Task: estimate the r2SCAN meta-GGA result for Ga2GeTe (I-42d).
Answer: lattice thermal conductivity along a at 300 K by the Boltzmann equation in r2SCAN 10.12 W/(m K), lattice thermal conductivity along b at 300 K by the Boltzmann equation in r2SCAN 10.12 W/(m K), lattice thermal conductivity along c at 300 K by the Boltzmann equation in r2SCAN 9.20 W/(m K), free path beyond which half of the heat is carried at 300 K by the Boltzmann equation in r2SCAN 91.9 nm, mean lattice thermal conductivity with one isotope of each element at 300 K by the Boltzmann equation in r2SCAN 10.10 W/(m K) and share of the heat-carrying phonons' scattering that is by four-phonon collisions at 300 K by the Boltzmann equation in r2SCAN 10.0 %

Task: estimate the r2SCAN meta-GGA result for Be2BaN2 (I4/mcm).
Answer: lattice thermal conductivity along a at 300 K by the Boltzmann equation in r2SCAN 17.12 W/(m K), lattice thermal conductivity along b at 300 K by the Boltzmann equation in r2SCAN 17.12 W/(m K), lattice thermal conductivity along c at 300 K by the Boltzmann equation in r2SCAN 5.43 W/(m K), free path beyond which half of the heat is carried at 300 K by the Boltzmann equation in r2SCAN 17.2 nm, mean lattice thermal conductivity with one isotope of each element at 300 K by the Boltzmann equation in r2SCAN 13.28 W/(m K) and share of the heat-carrying phonons' scattering that is by four-phonon collisions at 300 K by the Boltzmann equation in r2SCAN 8.4 %

Q: What does r2SCAN meta-GGA give for Y2TeO6 (P212121)?
A: The lattice thermal conductivity along a at 300 K by the Boltzmann equation in r2SCAN is 4.64 W/(m K), the lattice thermal conductivity along b at 300 K by the Boltzmann equation in r2SCAN is 4.22 W/(m K), the lattice thermal conductivity along c at 300 K by the Boltzmann equation in r2SCAN is 4.16 W/(m K), the free path beyond which half of the heat is carried at 300 K by the Boltzmann equation in r2SCAN is 47.1 nm, the mean lattice thermal conductivity with one isotope of each element at 300 K by the Boltzmann equation in r2SCAN is 4.36 W/(m K) and the share of the heat-carrying phonons' scattering that is by four-phonon collisions at 300 K by the Boltzmann equation in r2SCAN is 3.0 %.

Task: estimate the r2SCAN meta-GGA result for Ho2C2Te (C2/c) (remark: without scattering by electrons; metallic, and in good metals electrons carry most of the heat; the lattice part leaves out scattering by electrons, so may be too high).
Answer: lattice thermal conductivity along a at 300 K by the Boltzmann equation in r2SCAN 2.50 W/(m K), lattice thermal conductivity along b at 300 K by the Boltzmann equation in r2SCAN 1.79 W/(m K), lattice thermal conductivity along c at 300 K by the Boltzmann equation in r2SCAN 2.18 W/(m K), mean lattice thermal conductivity with one isotope of each element at 300 K by the Boltzmann equation in r2SCAN 2.21 W/(m K) and lattice thermal conductivity in its best direction at 300 K by the Boltzmann equation in r2SCAN 2.72 W/(m K)

Q: What does r2SCAN+rVV10 give for CdGa4Sb4S (R3m)?
A: The lattice thermal conductivity along a at 300 K by the Boltzmann equation in r2SCAN is 14.33 W/(m K), the lattice thermal conductivity along b at 300 K by the Boltzmann equation in r2SCAN is 14.33 W/(m K), the lattice thermal conductivity along c at 300 K by the Boltzmann equation in r2SCAN is 9.44 W/(m K), the free path beyond which half of the heat is carried at 300 K by the Boltzmann equation in r2SCAN is 153.8 nm, the mean lattice thermal conductivity with one isotope of each element at 300 K by the Boltzmann equation in r2SCAN is 12.92 W/(m K) and the share of the heat-carrying phonons' scattering that is by four-phonon collisions at 300 K by the Boltzmann equation in r2SCAN is 17.0 %.

Q: What does r2SCAN+rVV10 give for CuCeCsS3 (Cmcm)?
A: The lattice thermal conductivity along a at 300 K by the Boltzmann equation in r2SCAN is 3.26 W/(m K), the lattice thermal conductivity along b at 300 K by the Boltzmann equation in r2SCAN is 1.10 W/(m K), the lattice thermal conductivity along c at 300 K by the Boltzmann equation in r2SCAN is 2.54 W/(m K), the free path beyond which half of the heat is carried at 300 K by the Boltzmann equation in r2SCAN is 16.3 nm, the mean lattice thermal conductivity with one isotope of each element at 300 K by the Boltzmann equation in r2SCAN is 2.32 W/(m K) and the share of the heat-carrying phonons' scattering that is by four-phonon collisions at 300 K by the Boltzmann equation in r2SCAN is 13.7 %.

Task: estimate the r2SCAN+rVV10 result for TaTlSe3 (Pnma).
Answer: lattice thermal conductivity along a at 300 K by the Boltzmann equation in r2SCAN 0.33 W/(m K), lattice thermal conductivity along b at 300 K by the Boltzmann equation in r2SCAN 1.75 W/(m K), lattice thermal conductivity along c at 300 K by the Boltzmann equation in r2SCAN 0.31 W/(m K), free path beyond which half of the heat is carried at 300 K by the Boltzmann equation in r2SCAN 3.5 nm, mean lattice thermal conductivity with one isotope of each element at 300 K by the Boltzmann equation in r2SCAN 0.81 W/(m K) and share of the heat-carrying phonons' scattering that is by four-phonon collisions at 300 K by the Boltzmann equation in r2SCAN 19.0 %

Q: What does r2SCAN+rVV10 give for CaZn2P2 (P-3m1)?
A: The lattice thermal conductivity along a at 300 K by the Boltzmann equation in r2SCAN is 7.99 W/(m K), the lattice thermal conductivity along b at 300 K by the Boltzmann equation in r2SCAN is 7.99 W/(m K), the lattice thermal conductivity along c at 300 K by the Boltzmann equation in r2SCAN is 5.30 W/(m K), the free path beyond which half of the heat is carried at 300 K by the Boltzmann equation in r2SCAN is 53.9 nm, the mean lattice thermal conductivity with one isotope of each element at 300 K by the Boltzmann equation in r2SCAN is 7.34 W/(m K) and the share of the heat-carrying phonons' scattering that is by four-phonon collisions at 300 K by the Boltzmann equation in r2SCAN is 6.9 %.
Experiment gives it a thermal conductivity of 3.3 W/(m K) (295 K, experimental lattice thermal conductivity).

Task: estimate the r2SCAN meta-GGA result for PrAl3B4O12 (R32).
Answer: lattice thermal conductivity along a at 300 K by the Boltzmann equation in r2SCAN 10.69 W/(m K), lattice thermal conductivity along b at 300 K by the Boltzmann equation in r2SCAN 10.69 W/(m K), lattice thermal conductivity along c at 300 K by the Boltzmann equation in r2SCAN 10.12 W/(m K), free path beyond which half of the heat is carried at 300 K by the Boltzmann equation in r2SCAN 24.8 nm, mean lattice thermal conductivity with one isotope of each element at 300 K by the Boltzmann equation in r2SCAN 10.55 W/(m K) and share of the heat-carrying phonons' scattering that is by four-phonon collisions at 300 K by the Boltzmann equation in r2SCAN 7.3 %

Task: estimate the r2SCAN+rVV10 result for Au2BeSiTe4 (I-4).
Answer: lattice thermal conductivity along a at 300 K by the Boltzmann equation in r2SCAN 0.43 W/(m K), lattice thermal conductivity along b at 300 K by the Boltzmann equation in r2SCAN 0.43 W/(m K), lattice thermal conductivity along c at 300 K by the Boltzmann equation in r2SCAN 0.33 W/(m K), free path beyond which half of the heat is carried at 300 K by the Boltzmann equation in r2SCAN 6.1 nm, mean lattice thermal conductivity with one isotope of each element at 300 K by the Boltzmann equation in r2SCAN 0.41 W/(m K) and share of the heat-carrying phonons' scattering that is by four-phonon collisions in r2SCAN with dispersion forces at 300 K 29.8 %

Q: What does r2SCAN meta-GGA give for wolframite-type TaGaO4?
A: The lattice thermal conductivity along a at 300 K by the Boltzmann equation in r2SCAN is 10.03 W/(m K), the lattice thermal conductivity along b at 300 K by the Boltzmann equation in r2SCAN is 6.99 W/(m K), the lattice thermal conductivity along c at 300 K by the Boltzmann equation in r2SCAN is 11.75 W/(m K), the free path beyond which half of the heat is carried at 300 K by the Boltzmann equation in r2SCAN is 38.2 nm, the mean lattice thermal conductivity with one isotope of each element at 300 K by the Boltzmann equation in r2SCAN is 9.62 W/(m K) and the share of the heat-carrying phonons' scattering that is by four-phonon collisions at 300 K by the Boltzmann equation in r2SCAN is 3.7 %.

Task: estimate the r2SCAN meta-GGA result for PdLa2BaO5 (P4/mbm).
Answer: lattice thermal conductivity along a at 300 K by the Boltzmann equation in r2SCAN 2.58 W/(m K), lattice thermal conductivity along b at 300 K by the Boltzmann equation in r2SCAN 2.58 W/(m K), lattice thermal conductivity along c at 300 K by the Boltzmann equation in r2SCAN 2.58 W/(m K), free path beyond which half of the heat is carried at 300 K by the Boltzmann equation in r2SCAN 5.4 nm, mean lattice thermal conductivity with one isotope of each element at 300 K by the Boltzmann equation in r2SCAN 2.59 W/(m K) and share of the heat-carrying phonons' scattering that is by four-phonon collisions at 300 K by the Boltzmann equation in r2SCAN 12.6 %